DFT results

DFT (r2SCAN) run on In4YN5 in No. 87, -0.75% biaxial strain in the (001) plane finished: strain perpendicular to the (001) plane = 0.679 %
DFT (r2SCAN) run on B2 CoAl in Pm-3m finished: second-order elastic constant C44 = 163.3 GPa, Poisson's ratio (Voigt–Reuss–Hill average) = 0.225, longitudinal sound speed in the polycrystalline material = 7.724 km s⁻¹, transverse acoustic velocity v_T in polycrystalline form = 4.599 km s⁻¹, Θ_D (elastic) = 677.1 K; vs measured: Debye temperature 630 K (calorimetric, adiabatic low-temperature calorimetry)
DFT (PBEsol) run on HfY2GeO7 in No. 8 finished: calculated electronic band gap = 4.29 eV
DFT (PBEsol) run on Zr2PbSrO6 in No. 25 (remark: doubtful) finished: orientationally averaged effective hole mass (harmonic average) = 1.832 m_e
EAM (force field) run on B2 CoTi in No. 221 finished: volume per atom = 14.2 Å³ per atom
DFT (PBEsol) run on NiIr2Pd3Si3 in No. 6 finished: d_avg (Ir site to first-shell neighbours) = 2.672 Å
PET-MAD-S 1.6 (machine-learned potential) run on Ti2Mg3O7 in No. 36, +2.4% biaxial strain in the (001) plane finished: E(ε) − E(0) = 10.75 meV/atom, mean biaxial stress (tension positive) = 6.916 GPa
DFT (PBEsol) run on LaYO3 in P3m1, +0.75% uniaxial strain along [0001] finished: cell parameter a = 3.772 Å, unit cell dimension c = 5.957 Å, ρ = 6.238 g/cm^3, mean NN distance = 2.308 Å, shortest La–X distance (X in the first shell) = 2.326 Å, longest La–X distance (X = first-shell neighbor) = 2.584 Å